Calculated properties

PET-OMAD-S (machine-learned potential) gives Ge₃Se₂Te (space group Immm, no. 71) an atomic volume of 22.9 A^3/atom. GGA-PBE predicts that LaAlO₃ (space group I4/mcm, no. 140) has a theoretical minimum direct energy gap of 3.680 eV. Experimentally, LaAlO3 (R-3c) has a band gap of 5.6 eV (single crystal, optical measurement). PBE+D3(BJ) predicts that CaBi₂SnO₆ (space group R-3, no. 148) has a theoretical minimum direct energy gap of 2.402 eV. GGA-PBE gives Sr2RuSnO6 (space group C2/m) (+1% biaxial strain in the (100) plane) a unit cell dimension a of 9.834 Å, a unit-cell edge length b of 5.741 Å, a unit-cell parameter c of 5.829 Å, a density of 6.103 g cm⁻³, a ⟨d_NN⟩ of 2.127 Å and a d_min(O–first shell) of 2.025 Å. WC gives Fe2Ni (space group P-3m1) an atomic volume of 11.1 A^3/atom. GGA-PBE gives Ta2WGe6 (space group C222) (on the lattice of V2WGe6) a density of electronic states g(E) within roughly 0.2 eV on either side of the Fermi level of 0.284 states/eV per atom. GGA-PBEsol gives Zr2WVO8 (space group Cmmm) a total magnetic moment per atom of 0.25 μ_B/atom. GGA-PBEsol gives YScBN₃ (space group Imm2, no. 44) a CBM effective mass of 0.44 m₀. LDA (VWN) gives TiWTaC₃ (space group P3m1, no. 156) a density of electronic states g(E) within roughly 0.2 eV on either side of the Fermi level of 0.347 states/eV per atom. rev-vdW-DF2 predicts that a free-standing 2D crystal of TaS₂ has a density of electronic states g(E) within roughly 0.2 eV on either side of the Fermi level of 0.500 states/eV per atom. PET-OMat-S (machine-learned potential) gives Na2BaNCl (space group P4/mmm) an incompressibility of 30 GPa. GGA-PBE predicts that ScInGa2O6 (space group R3) has a single-crystal elastic constant C33 of 267.2 GPa, a single-crystal elastic constant C44 of 68.55 GPa, a Poisson's ratio (Hill) of 0.319, a polycrystalline longitudinal elastic wave velocity v_l of 6.886 km s⁻¹, an isotropic aggregate V_S of 3.552 km s⁻¹ and a θ_D from the mean sound velocity of 527.2 K. r2SCAN+rVV10 gives ordered Sn₀.₅Si₀.₅C (space group P-4m2, no. 115) an atomic volume of 12.9 A^3/atom. GGA-PBE predicts that GaC (space group P6₃/mmc, no. 194) has a theoretical electronic band gap of 0.00 eV. GGA-PBE gives rhombohedral perovskite CsGeCl₃ (remark: without LO-TO splitting) a highest Γ-point phonon frequency of 226 1/cm. In experiments on CsGeCl3 (R3m), the highest zone-centre phonon is 237 cm⁻¹ (powder, unpolarised Raman). GGA-PBE gives PdHgPb₄ (space group I422, no. 97) a density of electronic states g(E) within roughly 0.2 eV on either side of the Fermi level of 0.417 states/eV per atom.